Benchmark for Pr8CoGa3 (P63mc)

Lattice constant c. Calculations give 7.111 Å with PBE. In the lab it is 6.903 Å (polycrystal, 295 K, powder XRD) and 6.91 Å (Pr8CoGa3 type).

Lattice constant a. Calculations give 10.55 Å with PBE. Measurements give 10.461 Å (polycrystal, 295 K, powder XRD) and 10.489 Å (Pr8CoGa3 type).